At the DFT-r2SCAN level, cubic GeSe shows a volume of 22.2 Å³ per atom. In experiments on GeSe (Pnma), the volume is 22.57 Å³/atom (diffraction). According to DFT-r2SCAN, NaRb3H4 [C2] (remark: doubtful) has a harmonic mean of the directional hole effective masses of 1.901 m_e. According to DFT-PBEsol, monoclinic niobium sulfide (Nb₂S₅) [P2/m, #10] (under 7.5 GPa) has a calculated band-gap energy of 0.00 eV. At the DFT-PBE level, trigonal ordered Ta₀.₅Nb₀.₅N [P3m1, #156] shows a volume of 13.2 Å³ per atom. At the DFT-r2SCAN level, monoclinic sodium cobalt nickel oxide (Na₃CoNi₄O₈) [C2/m, #12] shows a maximum local spin moment of 1.600 μ_B. According to MACE-MPA-0 (machine-learned potential), Fe2Pt3Ni3 [P4mm] has a stiffness matrix element C44 of 124.3 GPa, a VRH Poisson's ratio of 0.311, a polycrystalline longitudinal sound velocity of 5.081 km/s, a polycrystalline transverse sound velocity of 2.662 km/s and a Debye temperature ΘD from the average sound velocity of 374.9 K. At the DFT-PBE level, monoclinic mercury zinc gallium arsenide (HgZnGaAs₂) [P2/m, #10] shows a volume of 22.2 Å³ per atom. According to DFT-r2SCAN, trigonal Hf₄Al₂CN [P3̄m1, #164] (remark: doubtful: it includes the strain energy of another functional's geometry) has a formation energy per atom of -1.01 eV per atom.